{"compound": "(1 1 0) Ti2FeIn surface", "space_group": "No. 123", "system": "d_slab = 4.1 Å", "method": "PBEsol+DMFT", "largest paramagnetic-state d-shell local moment at long times [Bohr magnetons]": 0.185, "maximum short-time (τ = 0) d-shell moment [Bohr magnetons]": 1.777, "quasi-particle mass in units of the bare band mass": 1.209}
{"compound": "(1 1 0) TiTaMnIr surface", "space_group": "No. 216", "system": "d_slab = 4.3 Å", "method": "GGA-PBEsol", "average nearest-neighbor distance [Å]": 2.458, "vertical distance between the film's topmost and bottommost nuclei [Å]": 2.153, "shortest nearest-neighbor distance [Å]": 2.419}
{"compound": "MgAl2", "space_group": "Fddd", "system": "Zn substituting for Al (next to 8 Al and 4 Mg), 1 in 16", "method": "r²SCAN", "unit-cell edge length a [Å]": 5.867, "b [Å]": 5.867, "unit-cell parameter c [Å]": 24.78, "average bond length at the dopant site (12 nearest neighbors) [Å]": 2.906, "change in average atomic volume [%]": -0.384}
{"compound": "MgAg2Cu", "space_group": "No. 119", "system": "neutral missing magnesium atom (v_Mg), periodic cell with 36 atoms", "method": "r²SCAN", "mean outward relaxation of the nearest neighbours around the defect [Å]": -0.044, "greatest distance moved by any host atom [Å]": 0.090}
{"compound": "(1 1 0) NbO surface", "space_group": "No. 221", "system": "d_slab = 6.9 Å", "method": "GGA-PBEsol", "electron work function [eV]": 3.1}
{"compound": "TaMnRuGa", "space_group": "No. 216", "system": "neutral gallium antisite on the ruthenium site (Ga_Ru), 32-atom cell, μi = μi(pure element)", "method": "SevenNet-0 (machine-learned potential)", "ΔEf [eV]": 1.3}
{"compound": "Ta8Pt", "space_group": "No. 139", "method": "GGA-PBEsol", "wavenumber of the lowest-lying optical phonon at the Brillouin zone centre (negative if imaginary) [1/cm]": 94.72}
{"compound": "TeO2", "space_group": "No. 15", "system": "tellurium-site vanadium, substituted fraction x = 1/8", "method": "r2SCAN+rVV10", "substitution energy E_sub [eV]": -3.3}
{"compound": "TiTaIr2", "space_group": "No. 123", "system": "tantalum-site niobium (Nb_Ta), substituted fraction x = 1/8", "method": "GGA-PBEsol", "substitution energy E_sub [eV]": 0.0}
{"compound": "(1 0 0) Ba2ThS6 surface", "space_group": "No. 137", "system": "d_slab = 10.9 Å", "method": "HISS", "computed band gap [eV]": 2.7, "experimental value": "bulk Ba2ThS6 (P42/nmc): band gap = 2.46 eV (optical measurement)"}
{"compound": "NaFeSO4F", "space_group": "No. 2", "method": "HSE", "remark": "doubtful", "computed largest gap near EF [eV]": 4.364}
{"compound": "LaPtSiGe", "space_group": "No. 38", "method": "r2SCAN+SOC", "mean density of states in a window of roughly ±0.4 eV centred on EF [states/eV per atom]": 0.340, "energy of mixing ΔE_mix (reference states: LaPtGe2 and LaPtSi2, both in space group Cmcm) [meV per atom]": 9.363}
{"compound": "(0 1 0) ScIn2N3 surface", "space_group": "No. 71", "system": "d_slab = 9.3 Å", "method": "SCAN+rVV10", "E_vac − E_CBM [eV]": 3.3}
{"compound": "(1 1 0) Hf2CN surface", "space_group": "No. 129", "system": "d_slab = 4.6 Å", "method": "GGA-PBEsol", "remark": "doubtful", "mean density of states in a window of roughly ±0.2 eV centred on EF [states/eV per atom]": 0.322}
{"compound": "Sc6InGa5", "space_group": "No. 71", "system": "neutral scandium antisite on the gallium site (Sc_Ga) (site 1 of 3), periodic cell with 24 atoms", "method": "HISS", "mean density of states in a window of roughly ±0.4 eV centred on EF [states/eV per atom]": 0.544}
{"compound": "Ti2Ag", "space_group": "No. 139", "system": "titanium-site iron (Fe_Ti), substituted fraction x = 1/18", "method": "r2SCAN+rVV10", "substitution energy E_sub [eV]": 0.8}